When CO₂ (P4₂/mnm, no. 136) (at 1 GPa) is calculated with HSE06+D3, the mean atomic volume is 14 A^3/atom. In the lab, CO2 (Pa-3) at ambient pressure shows a volume of 14.82 Å³/atom (150 K, diffraction).
We ran DFT (LDA) on TeAsBr (C2/m, no. 12) and found that its conduction-band effective mass is 0.22 mₑ.
When C₆H₁₂N₄O₈Sn (P1̄, no. 2) is calculated with MS1 (remark: doubtful: it includes the strain energy of another functional's geometry), the ΔEf is -0.3 eV/atom.
We ran OFR2 on HfSe₂ (Pca2₁, no. 29) and found that its mean atomic volume is 22 A^3/atom.
When C₂H₃As (Cmc2₁, no. 36) is calculated with HSE06+D3, the mean atomic volume is 15 A^3/atom.
When Mg4SSe2Te (Fmm2) is calculated with GW (G₀W₀@HSE06), the photon energy at which the absorption coefficient reaches 10 μm⁻¹ is 5.124 eV, the R(589 nm) is 12.66 %, the real part of the complex refractive index at 589 nm is 2.104, the extinction coefficient at 589 nm is 0.000, the real part of the complex refractive index at 193 nm is 3.143 and the extinction coefficient at 193 nm is 1.360.
When Ti₃NbC₃ (Cmcm, no. 63) is calculated with BLYP, the N(E) within ~0.4 eV of EF is 0.405 states/eV per atom.
When MgMoO₄ (C2/c, no. 15) is calculated with rVV10, the mean atomic volume is 12 A^3/atom. As measured, MgMoO4 (C2/m) has a volume of 13.23 Å³/atom (293 K, diffraction).
We ran rev-vdW-DF2 on ordered HfS₀.₄Se₁.₂Te₀.₄ (P3m1, no. 156) (-1.2% biaxial strain in the (0001) plane) and found that its N(E) within ~0.4 eV of EF is 0.214 states/eV per atom, its total energy per atom referenced to zero strain is 2.975 meV atom⁻¹ and its mean biaxial stress (tension positive) is -1.461 GPa.
We ran DFT-r2SCAN on MnSe (Cmcm, no. 63) (on the lattice of TiSe) and found that its mean nearest-neighbour (NN) spacing is 2.603 Å and its mean Mn-site bond distance (CN = 8) is 2.764 Å.
When ordered Rb₀.₅K₀.₅C (Cc, no. 9) is calculated with HSEsol, the calculated electronic band gap is 4.7 eV.
When Hf4WMn5 (P4/mmm) is calculated with DFT-PBEsol, the ΔEf is -0.1 eV/atom.
We ran PET-OMat-S (machine-learned potential) on Y₃Co₂In₄ (P6̄, no. 174) and found that its bulk modulus B is 72 GPa.
We ran MACE-MPA-0 (machine-learned potential) on MnCo₂Pb (Fm3̄m, no. 225) and found that its Hill shear modulus is 62.05 GPa, its polycrystalline Young's modulus (Hill) is 164.2 GPa, its C11 is 201.7 GPa, its C12 is 130.9 GPa, its C44 is 90.32 GPa and its ν (Hill average) is 0.323.
When TbPtC₂ (Amm2, no. 38) (+2% uniaxial strain along [100]) is calculated with DFT-PBEsol, the mean atomic volume is 14 A^3/atom.
When Cu₂NiSn (P4/mmm, no. 123) is calculated with DFT-PBEsol, the mean atomic volume is 13 A^3/atom. Measurements on Cu2NiSn (Fm-3m) find a volume of 13.26 Å³/atom (diffraction).
When infinite-layer LaNiO₂ (+2.4% uniaxial strain along [001]) is calculated with DFT-HSE06, the mean atomic volume is 13 A^3/atom.
We ran DFT-PBEsol on PtAg3 (Pm-3m) and found that its ΔEf is 0.0 eV/atom.
We ran DFT-PBEsol on Fe₂Pt₂PdNi₂ (C2/m, no. 12) (-0.5% uniaxial strain along [001]) and found that its net spin moment is 1.2 μB/atom.
We ran MACE-MPA-0 (machine-learned potential) on SrHg₂InBi (C2/m, no. 12) and found that its Hill shear modulus is 11.40 GPa, its polycrystalline Young's modulus (Hill) is 30.53 GPa, its ν (Hill average) is 0.339, its polycrystalline longitudinal elastic wave velocity vl is 2.299 km/s, its polycrystalline shear wave velocity is 1.135 km/s and its Debye temperature from elastic wave velocities is 121.4 K.
We ran DFT-HSE06 on TiTa₅NiPt (Pmm2, no. 25) and found that its ΔEf is -0.3 eV/atom.
We ran SevenNet-0 (machine-learned potential) on CoRhAl₆ (R3m, no. 160) and found that its C44 is 24.27 GPa, its ν (Hill average) is 0.363, its polycrystalline longitudinal elastic wave velocity vl is 5.429 km/s, its polycrystalline shear wave velocity is 2.521 km/s and its Debye temperature from elastic wave velocities is 341.1 K.
We ran PBEsol+D3(BJ) on ordered Mg₀.₂₅Zn₀.₇₅Se₀.₂₅Te₀.₇₅ (P3m1, no. 156) (on the lattice of MgCd3SeTe3) and found that its conduction-band effective mass is 0.06 mₑ.
We ran DFT-PBEsol on BaSi2 (P6/mmm) and found that its ΔEf is -0.4 eV/atom. In the lab, BaSi2 (Pnma) shows a formation enthalpy of -36.6 kcal/mol (298 K).
When CuAg2NbS3Te (Cm) (Cm order with 50% unlike pairs) is calculated with DFT-HSE06, the calculated electronic band gap is 2.3 eV.
When Ba₂AlTaO₆ (Fm3̄m, no. 225) is calculated with TM, the mean atomic volume is 13 A^3/atom.
We ran AM05 on PbMnWO₆ (P312, no. 149) (spins up-up-down-down) and found that its largest single-site spin moment (m_max) is 2.599 μB and its energy difference ΔE with respect to the FM-initialised solution is -5.641 meV per Mn atom.
We ran DFT-HSE06 on Ag₃CuS₂ (I4₁/a, no. 88) (+1.6% biaxial strain in the (001) plane, other dimensions held) and found that its photon energy at which the absorption coefficient reaches 10 μm⁻¹ is 2.694 eV, its R(589 nm) is 27.75 %, its real part of the complex refractive index at 589 nm is 3.225, its real part of the complex refractive index at 193 nm is 1.990 and its extinction coefficient at 193 nm is 1.736.
When Ti₈SiC₃ (R3̄m, no. 166) is calculated with OFR2, the calculated electronic band gap is 0.0 eV.
When Mn₃Bi (Cmcm, no. 63) is calculated with MACE-MPA-0 (machine-learned potential), the Hill shear modulus is 32.69 GPa, the polycrystalline Young's modulus (Hill) is 79.60 GPa, the ν (Hill average) is 0.217, the polycrystalline longitudinal elastic wave velocity vl is 3.128 km/s, the polycrystalline shear wave velocity is 1.879 km/s and the Debye temperature from elastic wave velocities is 241.8 K.
We ran PET-MAD-S 1.6 (machine-learned potential) on Cd₆Si₂NF (Fm3̄m, no. 225) and found that its lowest optical-branch frequency at the BZ center (negative for an imaginary mode) is -98.24 cm⁻¹.
When C₃H₆O (P2₁/c, no. 14) (at 3 GPa) is calculated with PBE0-1/3, the calculated electronic band gap is 6.9 eV.